NaSrBO3 (sodium strontium orthoborate) in P21/c, no. 14 / r2SCAN meta-GGA / electronic permittivity: 2.80 / ionic permittivity: 6.38 / refractive index: 1.67 / birefringence: 0.051 / reflectance below the gap: 0.063 / electronic polarisability: 6.52 Å³ per formula unit
AgSO3F (silver fluorosulfate) in P21, no. 4 / r2SCAN meta-GGA / electronic permittivity: 2.64 / ionic permittivity: 3.32 / refractive index: 1.62 / birefringence: 0.076 / reflectance below the gap: 0.056 / electronic polarisability: 7.04 Å³ per formula unit
t-hafnia / HSE06 hybrid DFT / electronic permittivity: 4.45 / refractive index: 2.11 / birefringence: 0.094 / reflectance below the gap: 0.127 / electronic polarisability: 4.25 Å³ per formula unit [experimental value: HfO2 (phase not stated): electronic permittivity = 4 (from refractive index squared), refractive index = 2.08 (at 480 nm)]
spinel CdCr2Se4 in Fd-3m / r2SCAN and HSE06 / electronic permittivity: 8.77 / ionic permittivity: 2.58 / refractive index: 2.96 / birefringence: 0.000 / reflectance below the gap: 0.245 / electronic polarisability: 27.2 Å³ per formula unit [experimental value: electronic permittivity = 11 (spinel, 295 K), refractive index = 3.02 (spinel, 298 K)]
KSb4F13 in I-4, no. 82 / r2SCAN meta-GGA / electronic permittivity: 2.58 / ionic permittivity: 12.8 / refractive index: 1.61 / birefringence: 0.006 / reflectance below the gap: 0.054 / electronic polarisability: 24.0 Å³ per formula unit
LiB6C in Amm2, no. 38 / r2SCAN meta-GGA / electronic permittivity: 7.10 / ionic permittivity: 1.35 / refractive index: 2.66 / birefringence: 0.469 / reflectance below the gap: 0.206 / electronic polarisability: 9.51 Å³ per formula unit
Bi4Cu3V2O14 in P-1, no. 2 / HSE06 hybrid DFT / electronic permittivity: 4.98 / refractive index: 2.23 / birefringence: 0.133 / reflectance below the gap: 0.145 / electronic polarisability: 42.0 Å³ per formula unit
SnB5O7F3 in Cmc21 / HSE06 hybrid DFT / electronic permittivity: 2.67 / refractive index: 1.64 / birefringence: 0.139 / reflectance below the gap: 0.058 / electronic polarisability: 15.0 Å³ per formula unit
Ni(OH)2 (nickel(II) hydroxide) in P-3m1, no. 164 / r2SCAN+U+rVV10 and HSE06 / electronic permittivity: 3.16 / ionic permittivity: 2.75 / refractive index: 1.78 / birefringence: 0.044 / reflectance below the gap: 0.079 / electronic polarisability: 3.78 Å³ per formula unit [experimental value: refractive index = 1.759 (at 589 nm, in the basal plane, immersion)]
Ba2La2NiTe2O12 in R-3 / r2SCAN+U and HSE06 / electronic permittivity: 3.96 / ionic permittivity: 12.5 / refractive index: 1.99 / birefringence: 0.076 / reflectance below the gap: 0.110 / electronic polarisability: 30.8 Å³ per formula unit
Na2GeTeO6 in P-31c / HSE06 hybrid DFT / electronic permittivity: 2.99 / refractive index: 1.73 / birefringence: 0.197 / reflectance below the gap: 0.071 / electronic polarisability: 11.4 Å³ per formula unit
AgIrF5 in C2/c, no. 15 / r2SCAN and HSE06 / electronic permittivity: 2.88 / ionic permittivity: 2.08 / refractive index: 1.70 / birefringence: 0.115 / reflectance below the gap: 0.067 / electronic polarisability: 10.1 Å³ per formula unit